Simulation summary

crystal, space group, case, functional, remark, result, expt.
Al1 Cu1 Mn1 Zn1, P4mm, under +2.25% shear between [100] and [001], PBE, -, density of states within about 0.4 eV of the Fermi level 0.455 states/eV per atom; spin polarisation near the Fermi level -20.77 %; largest spin moment on one atom 2.817 μB; energy relative to the unstrained cell 2.019 meV/atom; shear stress 2.153 GPa, -
Hf2WTiO8, Cmm2, -, optB88-vdW, doubtful: it includes the strain energy of another functional's geometry, energy of formation -3.23 eV per atom, -
Ga1 In3 P2 Sb2, Cmm2, pressure: 4 GPa, PET-OMAD-S (machine-learned potential), -, volume 26.5 Å³ per atom, -
Ni1 O6 Sr2 Te1, I4/m, "+1% strain along [001], no Poisson relaxation", r2SCAN, not the ground state, net moment 0.20 μB per atom, -
Ag4 Br5 Na1, C2/m, biaxially strained by +0.8% in the (001) plane, MACE-MPA-0 (machine-learned potential), -, "energy relative to the unstrained cell 0.399 meV/atom; mean in-plane stress, positive in tension 0.307 GPa", -
O4 Si1 Sn1, Pc, +3% strain applied along the [010] axis, r2SCAN, -, hole mass (harmonic mean over directions) 4.991 m_e, -
δ′-NbN, -, +2% strain applied along the [0001] axis, PBE, -, calculated band gap 0.00 eV, "unstrained NbN (δ, cubic, Fm-3m): band gap = 0 eV (a metal, no gap)"
Cu2 Ru1, Fm-3m, -, r2SCAN, doubtful, density of states within about 0.2 eV of the Fermi level 0.450 states/eV per atom; spin polarisation near the Fermi level -47.93 %, -
La2TaSbO8, Cm, "+2% biaxial strain in the (010) plane, other dimensions held", r2SCAN, -, mean electron mass 1.42 electron masses, -
WVP2I2, P-6m2, -, LDA (VWN), -, density of states within about 0.2 eV of the Fermi level 1.113 states/eV per atom, -
Hf2 Se8 Ta1 Zr1, -, "two-dimensional crystal, uniaxial strain of +0.5% in the sheet plane, transverse to the shortest primitive vector", WC, -, calculated band gap 0.00 eV, -
Os1 Pb1, P213, -, LDA, -, bulk modulus 167 GPa, -
As3 Lu1 W1, R-3c, -, PET-MAD-S 1.6 (machine-learned potential), -, energy of formation -0.30 eV per atom, -
Ag1 Cu2 Sn1, P-6m2, -, PET-OMat-S (machine-learned potential), -, elastic constant C44 34.17 GPa; Poisson's ratio (Hill average) 0.425, -
Ge1 O8 Zr3, I4/mmm, -, PBE, -, density 6.077 g/cm³; mean distance to the nearest neighbour 2.158 Å; lattice constant a 5.063 Å; lattice constant c 10.11 Å; mean distance from the Ge site to its 8 nearest neighbours 2.142 Å, -
Mg3 Mn1 O6 Zn2, P3m1, -, PBEsol, not the ground state, energy of formation -2.01 eV per atom, -
In, I41/amd, -, PET-MAD-S 1.6 (machine-learned potential), -, volume 26.9 Å³ per atom, In (I4/mmm): volume = 26.02 Å³/atom (diffraction)
Al1 As1 Ga1 Sb1, P3m1, pressure: 1.5 GPa, CHGNet 0.3.0 (machine-learned potential), -, lowest optical phonon at the zone centre (negative if imaginary) 28.88 cm⁻¹, -
Al2 O6 Pb1 Ti1, P4/mmm, -, HSEsol, -, calculated smallest direct gap 1.804 eV, -
S3 W1, P6/mmm, -, PBEsol, -, volume 27.3 Å³ per atom, -
Mo3 S8 W1, P-6m2, biaxially strained by -2% in the (0001) plane, HSE06@PBE, -, calculated band gap 1.31 eV, -
Cd1 Mn1 Te2, R3m, pressure: 0.5 GPa, LDA, not the ground state, largest spin moment on one atom 4.724 μB, -
MgMnO3, R-3, -, PBE+U, -, net moment 0.60 μB per atom, -
NaCl-type CaSe, -, -0.75% strain applied along the [110] axis, SCAN, -, volume 25.9 Å³ per atom, -